{"compound": "ScCrO4", "space_group": "I41/amd", "system": "(110) surface, 9.5 Å film", "method": "TASK", "maximum local spin moment [μ_B]": 1.852}
{"compound": "InCrBF6", "space_group": "P1", "method": "PBEsol+U", "maximum local spin moment [μ_B]": 3.752}
{"compound": "CaNi4O8", "space_group": "R-3m", "system": "P(O) center (site 2 of 2), with 12.5% phosphorus", "method": "r²SCAN+rVV10", "remark": "doubtful: the cells may differ in a second way, such as a distortion that only some of them made, so their differences needn't come from the stated change", "maximum local spin moment [μ_B]": 0.818}
{"compound": "La2FeSnO6", "space_group": "R-3", "system": "(11-20) surface, 11.6 Å film", "method": "HSE06 hybrid DFT", "remark": "not the ground state", "maximum local spin moment [μ_B]": 4.082}
{"compound": "TaMn5Al4", "space_group": "P4/mmm", "system": "Re(Mn) center (site 2 of 3), 1 in every 20 substituted", "method": "r2SCAN meta-GGA", "maximum local spin moment [μ_B]": 3.350}
{"compound": "FeBi2SnO6", "space_group": "P21/c", "system": "(010) surface, 6.0 Å film", "method": "HSE06 hybrid DFT", "maximum local spin moment [μ_B]": 3.501}
{"compound": "ScV2AlO6", "space_group": "R3", "method": "r2SCAN meta-GGA", "maximum local spin moment [μ_B]": 1.676}
{"compound": "Ge2N2O", "space_group": "Cm", "system": "Ta(Ge) center, 1 in every 12 substituted", "method": "r2SCAN meta-GGA", "remark": "doubtful", "maximum local spin moment [μ_B]": 0.343}
{"compound": "MgCo2BiO6", "space_group": "R3", "system": "neutral Co(Mg) center, 40-atom host supercell", "method": "r²SCAN+rVV10", "maximum local spin moment [μ_B]": 2.750}
{"compound": "NaLi2CoF6", "space_group": "R3", "method": "DFT (PBEsol)", "maximum local spin moment [μ_B]": 3.097}
{"compound": "CoPdCuSn", "space_group": "P3m1", "system": "(11-20) surface, 7.8 Å film", "method": "r2SCAN meta-GGA", "maximum local spin moment [μ_B]": 2.000}
{"compound": "Ag2Cu2TeO6", "space_group": "C2/m", "system": "(010) surface, 8.8 Å film", "method": "HSE06 hybrid DFT", "remark": "not the ground state", "maximum local spin moment [μ_B]": 0.738}
{"compound": "Sc2MnTeO8", "space_group": "Cmmm", "method": "r²SCAN+rVV10", "maximum local spin moment [μ_B]": 2.639}
{"compound": "K2H2FeOF5", "space_group": "C2/c", "method": "DFT-LDA", "maximum local spin moment [μ_B]": 4.262}
{"compound": "Rb2LiCrBr6", "space_group": "P-3m1", "system": "(10-10) facet, 12.6 Å thick film", "method": "HISS", "maximum local spin moment [μ_B]": 3.051}
{"compound": "BaH4O2I2", "space_group": "C2/c", "system": "S(I) center, 1 in every 8 substituted", "method": "DFT (PBEsol)", "remark": "doubtful: the result may have an error that comes from the set-up or the analysis", "maximum local spin moment [μ_B]": 0.393}
{"compound": "KFeMo2O8", "space_group": "P-3m1", "system": "(10-10) surface, 14.8 Å film", "method": "vdW-DF2", "maximum local spin moment [μ_B]": 1.295}
{"compound": "Nb4SnSe8", "space_group": "F-43m", "system": "As(Sn) center, 1 in every 4 substituted", "method": "PBE0", "maximum local spin moment [μ_B]": 0.179}
{"compound": "CaInVF6", "space_group": "P312", "method": "HLE16", "maximum local spin moment [μ_B]": 2.108}
{"compound": "Cu2MnSbS4", "space_group": "I-42m", "method": "HSE06 hybrid DFT", "maximum local spin moment [μ_B]": 4.316}
{"compound": "NaHS", "space_group": "R3m", "system": "P substituting for S, 1 in 12", "method": "r2SCAN meta-GGA", "remark": "doubtful", "maximum local spin moment [μ_B]": 0.112}
{"compound": "ilmenite NiTiO3", "space_group": "R-3", "system": "Re substituting for Ti, 1 in 8", "method": "r2SCAN meta-GGA", "remark": "not the ground state", "maximum local spin moment [μ_B]": 1.628}
{"compound": "Ta2VO6", "space_group": "C2/m", "method": "DFT-LDA", "maximum local spin moment [μ_B]": 2.544}
{"compound": "FeSeO3F", "space_group": "P21/c", "method": "DFT (PBEsol)", "remark": "not the ground state", "maximum local spin moment [μ_B]": 3.886}
{"compound": "CaCrF5", "space_group": "C2/m", "method": "DFT (PBEsol)", "maximum local spin moment [μ_B]": 2.673}
{"compound": "HNiOCl", "space_group": "R3m", "system": "(010) facet, 9.7 Å thick film", "method": "DFT (PBEsol)", "remark": "doubtful: the result may have an error that comes from the set-up or the analysis", "maximum local spin moment [μ_B]": 1.537}
{"compound": "trirutile nickel antimonate", "method": "HISS", "maximum local spin moment [μ_B]": 1.783, "expt.": "ordered moment = 1.6 μB (for Ni, 1.5 K, neutron powder diffraction)"}
{"compound": "NaBa3RuO6", "space_group": "R-3c", "method": "mBEEF", "remark": "not the ground state", "maximum local spin moment [μ_B]": 2.027}
{"compound": "Ag2FeCuAs2O8", "space_group": "P-4", "method": "HSE06 hybrid DFT", "remark": "doubtful: it relaxed to a cell whose proportions differ from the given one's by over 8%", "maximum local spin moment [μ_B]": 3.538}
{"compound": "bismuth manganite", "space_group": "Pnma", "system": "(001) facet, 5.4 Å thick film", "method": "HSE06 hybrid DFT", "maximum local spin moment [μ_B]": 3.407}
{"compound": "Zn2CrAl3O8", "space_group": "R-3m", "method": "PBEsol+SOC", "maximum local spin moment [μ_B]": 2.800, "largest absolute orbital contribution to an atom's magnetic moment [μ_B]": 0.031}
{"compound": "calcium iodide", "space_group": "R-3m", "system": "S(I) center, 1 in every 24 substituted", "method": "DFT-LDA", "remark": "doubtful: differences from other cells or methods may come from unequal k-meshes, smearings or other settings", "maximum local spin moment [μ_B]": 0.731}